DFT results

vdW-DF-cx gives trigonal BaGa2H2 (barium gallium hydride) (No. 164) (-3% uniaxial deformation along [0001]) a V/N of 17 Å³/atom. In the lab, unstrained BaGa2H2 (P-3m1) shows a volume of 17.40 Å³/atom (diffraction).
DFT-r2SCAN predicts that epsilon-ZrH2 (I4/mmm) (at 4 GPa) has a V/N of 9 Å³/atom. As measured, ZrH2 (I4/mmm) at ambient pressure has a volume of 9.09 Å³/atom (diffraction).
PBE+D3(BJ) predicts that CuI (Fm-3m) has a V/N of 22 Å³/atom. In the lab, CuI (F-43m) shows a volume of 27.74 Å³/atom (diffraction).
PET-OMAD-S (machine-learned potential) predicts that SnSi3 (Pmma) has a V/N of 23 Å³/atom.
AM05 predicts that trigonal ZnMgPI (No. 156) (under biaxial strain of +0.8% in the (0001) plane) has a V/N of 28 Å³/atom.
rev-vdW-DF2 predicts that SnZn2SeTe2 (P3m1) has a V/N of 25 Å³/atom.
MS2 predicts that Zr3WRu2Si3 (Amm2) has a V/N of 16 Å³/atom.
DFT-PBEsol predicts that monoclinic In2O3 (indium oxide) (No. 12) (-0.5% uniaxial deformation along [001]) has a V/N of 13 Å³/atom. Measurements on unstrained In2O3 (R-3c) find a volume of 12.61 Å³/atom (diffraction).